At the DFT (PBEsol) level, cubic WFe2Al (space group Fm-3m) (remark: not the ground state) shows a density of states within about 0.2 eV of the Fermi level of 0.787 states/eV per atom, a mean Fermi velocity of 1.902 10⁵ m/s, a spin polarisation near the Fermi level of 86.88 % and a largest spin moment on one atom of 0.504 μB.
According to DFT (PBEsol), rhombohedral SrBi2TiO6 (space group R32) has a hole mass (harmonic mean over directions) of 0.566 m_e.
According to DFT-LDA, InScO3 (space group R3c) has a bulk modulus of 189 GPa.
At the SevenNet-l3i5 (machine-learned potential) level, tetragonal AgIn (space group P4/mmm) (+1% biaxial strain in the (110) plane) (remark: doubtful: it relaxed to a cell whose proportions differ from the given one's by over 8%) shows an energy relative to the unstrained cell of 0.463 meV/atom and a mean in-plane stress, positive in tension of 0.350 GPa.
According to PET-OMat-S (machine-learned potential), tetragonal MnFeNi6 (space group P4/mmm) (-1.6% biaxial strain in the (001) plane) has a volume of 11.0 Å³/atom.
According to DFT (PBEsol), CsCl-type FeAl has a density of states within about 0.2 eV of the Fermi level of 1.102 states/eV per atom, a mean Fermi velocity of 3.066 10⁵ m/s, a spin polarisation near the Fermi level of -75.17 % and a largest spin moment on one atom of 0.749 μB. In the lab, it shows an ordered moment of 0 μB (for Fe).
At the r²SCAN+rVV10 level, rhombohedral GeBiSbTe4 (space group R3m) shows a calculated band gap of 0.27 eV. As measured, GeBiSbTe4 (trigonal, R-3m) has a band gap of 0.2 eV.
According to r2SCAN meta-GGA, tetragonal FeCo2Ni (space group P4/mmm) (on the lattice of FePt2Ni) has a magnetic moment of 1.94 μB/atom.
At the SevenNet-l3i5 (machine-learned potential) level, tetragonal ScGaN2 (space group P4/mmm) shows a volume of 10.8 Å³/atom.
According to DFT (PBEsol), monoclinic WTi3Si2Ge2 (space group Pm) has a formation energy of -0.41 eV/atom.
At the SCAN level, orthorhombic BaAl2HfO6 (space group Imm2) (remark: doubtful: it includes the strain energy of another functional's geometry) shows a formation energy of -3.27 eV/atom.
According to DFT (PBE), CdZnTe2 (space group P-4m2) (-1.6% uniaxial strain along [001]) has a calculated smallest direct gap of 0.756 eV.
According to PBE+D3(BJ), monoclinic Ga4Te2SeS (space group Cm) has a lowest optical phonon at the zone centre (negative if imaginary) of 50.53 cm⁻¹.
According to DFT (PBEsol), monoclinic K3Na3Cu6As4 (space group Cm) (-2.25% biaxial strain in the (001) plane) has a volume of 21.2 Å³/atom.
According to DFT (PBEsol), orthorhombic Ba2In2O5 (+1% uniaxial strain along [100]) has an electron effective mass of 0.25 m_e.
According to DFT (PBE), AlN (space group F-43m) (remark: without LO-TO splitting) has a highest zone-center phonon of 636 cm-1. In the lab, AlN (F-43m) shows a highest zone-centre phonon of 646 cm⁻¹ (film, infrared spectroscopic ellipsometry).
At the DFT (PBEsol) level, cubic CsAlO2 (space group Fd-3m) (remark: doubtful) shows a hole mass (harmonic mean over directions) of 1.660 m_e.
At the DFT (PBE) level, ilmenite CdSnO3 shows a volume of 13.8 Å³/atom.
At the SCAN level, 3C-SiC (space group F-43m) (-2% biaxial strain in the (001) plane) shows a volume of 10.0 Å³/atom. Experiment gives unstrained SiC (F-43m) a volume of 10.35 Å³/atom (diffraction).
According to PET-OMat-S+D3(BJ) (machine-learned potential), BiSbSe3 (space group R3m) has a lowest optical phonon at the zone centre (negative if imaginary) of 47.78 cm⁻¹.
According to DFT (PBEsol), NbMoN2 (space group P-3m1) (on the lattice of WMoN2) has a mean distance to the nearest neighbour of 2.158 Å and a mean distance from the Nb site to its 6 nearest neighbours of 2.188 Å.
At the DFT-LDA level, trigonal CoAg2Al (space group P3m1) (no spin) shows a volume of 14.1 Å³/atom.
According to HSE06@PBE, SiO2 (space group Ima2) (+2% uniaxial strain along [100], other dimensions held) has a calculated band gap of 7.41 eV. Experimentally, unstrained SiO2 (phase not stated) has a band gap of 9.0 eV (300 K).
According to DFT-LDA, rhombohedral CdCo2SnO6 (space group R3) has a volume of 10.2 Å³/atom.
At the SevenNet-0 (machine-learned potential) level, orthorhombic SrPbHf2O6 (space group Amm2) (remark: without LO-TO splitting) shows a highest zone-center phonon of 763 cm-1.
According to DFT (PBE), TiSe2 (space group P42/nmc) (remark: doubtful) has a density of states within about 0.2 eV of the Fermi level of 0.266 states/eV per atom.
At the PET-MAD-S 1.6 (machine-learned potential) level, rhombohedral Mo2As2O (space group R-3m) shows a volume of 19.9 Å³/atom.
According to PBE0@PBE, hexagonal GaAlB2N4 (space group P-6m2) (at 4 GPa) has a calculated smallest direct gap of 4.984 eV.
According to DFT-LDA, cubic KSnH3 (space group Pm-3m) has a lowest optical phonon at the zone centre (negative if imaginary) of -1288 cm⁻¹.
At the PET-OMat-S (machine-learned potential) level, trigonal Sn2PbSeTe2 (space group P3m1) shows a lowest optical phonon at the zone centre (negative if imaginary) of 31.27 cm⁻¹.
According to DFT (PBE), monoclinic SnPtCo2O4 (space group C2/m) (+0.8% biaxial strain in the (001) plane) has a calculated band gap of 0.00 eV.
According to DFT-LDA, triclinic Zr3Se2S4 (space group P-1) (remark: doubtful: it includes the strain energy of another functional's geometry) has a formation energy of -1.57 eV/atom.